Simulation summary

NbScSrBaO₆ [R3, No. 146]; HSE; computed electronic band gap 4.45 eV
Sn₄IrLi [I422, No. 97]; GGA-PBE; computed electronic band gap 0.00 eV
Ge₂As₂Te₅ [P-3m1, No. 164]; HSE06 with spin-orbit coupling; computed electronic band gap 0.44 eV
OsSeS [P213]; GGA-PBE; computed electronic band gap 0.00 eV
Ag₃PS₄ [Pmn2₁, No. 31]; HSE; computed electronic band gap 2.25 eV; vs experiment: band gap 2.43 eV (powder, diffuse reflectance)
UPdRb₂O₅ [P4/mmm, No. 123]; HSE; computed electronic band gap 2.41 eV
LaAc3Fe4O12 [Im-3m]; r2SCAN+U; computed electronic band gap 2.71 eV
Al₂MnMgO₆ [R3, No. 146]; r2SCAN+U; computed electronic band gap 2.82 eV
AuCuK₂Cl₆ [I4/m, No. 87]; HSEsol; computed electronic band gap 1.01 eV
LuScO3 [R3c]; r²SCAN; computed electronic band gap 5.00 eV
Be₃H₄ClF [P1, No. 1]; HSE; computed electronic band gap 6.84 eV
TaCuS₃ [Pnma, No. 62]; r2SCAN+D4; computed electronic band gap 0.60 eV; vs experiment: band gap 1.24 eV (photoluminescence)